| formula | space group | system | functional | remark | result | experiment |
|---|---|---|---|---|---|---|
| orthorhombic perovskite TiBaO<sub>3</sub> | - | Mg<sub>Ti</sub>, on 1 of 8 sublattice sites | HSE06 | doubtful: the cell isn't fully relaxed | computed maximum bandgap in the neighbourhood of the Fermi energy 3.429 eV; computed highest occupied to lowest unoccupied eigenvalue gap 0.244 eV; net spin magnetization integrated over the cell 2 Bohr magnetons; highest spin magnetic moment among all atomic sites 0.415 Bohr magnetons | undoped TiBaO3 (P4mm): band gap = 3.2 eV |
| AuLaBaTe<sub>3</sub> | Cmcm, no. 63 | La<sub>Au</sub><sup>0</sup>, 36-atom simulation cell | HSE06 | doubtful: the moment doesn't fit the electron count, so bands are partly filled on this k-mesh | computed maximum bandgap in the neighbourhood of the Fermi energy 1.171 eV; computed highest occupied to lowest unoccupied eigenvalue gap 0.000 eV; net spin magnetization integrated over the cell 1.5 Bohr magnetons; highest spin magnetic moment among all atomic sites 0.386 Bohr magnetons | - |
| Al<sub>2</sub>Ga<sub>4</sub>AsSb<sub>5</sub> | P1, no. 1 | - | r²SCAN | - | computed maximum bandgap in the neighbourhood of the Fermi energy 0.814 eV; computed highest occupied to lowest unoccupied eigenvalue gap 0.814 eV | - |
| MgO | - | vanadium substituting for Mg, on 1 of 27 sublattice sites | PBE0-1/3 | - | computed maximum bandgap in the neighbourhood of the Fermi energy 5.110 eV; computed highest occupied to lowest unoccupied eigenvalue gap 5.110 eV; net spin magnetization integrated over the cell 3 Bohr magnetons; highest spin magnetic moment among all atomic sites 2.398 Bohr magnetons | undoped MgO (magnesia, Fm-3m): band gap = 7.8 eV |
| Sb4Se3Te3 | Cm | P substituting for Te (site 2 of 3), 1 in 9 | HSE06+D3(BJ) | - | computed maximum bandgap in the neighbourhood of the Fermi energy 0.274 eV; computed highest occupied to lowest unoccupied eigenvalue gap 0.000 eV | undoped Sb2Se1.5Te1.5 (alloy): optical gap = 0.09 eV (optical properties) |
| Ga<sub>4</sub>ZnMgO<sub>8</sub> | C2/m, no. 12 | V<sub>Ga</sub><sup>0</sup> (4-fold site), 28-atom simulation cell | HSE06 | doubtful: the result may owe much to the strain of another method's geometry | computed maximum bandgap in the neighbourhood of the Fermi energy 1.312 eV; computed highest occupied to lowest unoccupied eigenvalue gap 0.326 eV | undoped Zn0.5Mg0.5Ga2O4 (alloy, spinel, Fd-3m): optical gap = 4.75 eV (single crystal, pseudo-direct, optical absorption) |
| Ga<sub>6</sub>Te<sub>3</sub>SeS<sub>2</sub> | Cm, no. 8 | - | MVS | - | computed maximum bandgap in the neighbourhood of the Fermi energy 2.024 eV; computed highest occupied to lowest unoccupied eigenvalue gap 2.024 eV | - |
| congolite (Fe<sub>3</sub>B<sub>7</sub>O<sub>13</sub>Cl) | - | - | PBEsol | - | computed maximum bandgap in the neighbourhood of the Fermi energy 0.985 eV; computed highest occupied to lowest unoccupied eigenvalue gap 0.075 eV | - |
| TiMo4S8Se2 | - | sheet | HSE06 | - | computed maximum bandgap in the neighbourhood of the Fermi energy 0.930 eV; computed highest occupied to lowest unoccupied eigenvalue gap 0.255 eV | - |
| Ba<sub>2</sub>HgSbBi | Cmc2<sub>1</sub>, no. 36 | - | HSE06 | - | computed maximum bandgap in the neighbourhood of the Fermi energy 0.305 eV; computed highest occupied to lowest unoccupied eigenvalue gap 0.305 eV | - |
| TiHfS<sub>2</sub>Se<sub>2</sub> | - | Ta<sub>Hf</sub> in a sheet, on 1 of 6 sublattice sites | HSE06 | doubtful: a missing or small moment may come from starting with too little spin, or none | computed maximum bandgap in the neighbourhood of the Fermi energy 0.754 eV; computed highest occupied to lowest unoccupied eigenvalue gap 0.000 eV | - |
| Ge<sub>5</sub>S<sub>2</sub>Se<sub>2</sub>Te | Cm, no. 8 | V<sub>Ge</sub><sup>0</sup> (next to 4 S, 1 Se and 1 Te), 30-atom simulation cell | HSE06 | - | computed maximum bandgap in the neighbourhood of the Fermi energy 0.702 eV; computed highest occupied to lowest unoccupied eigenvalue gap 0.000 eV | - |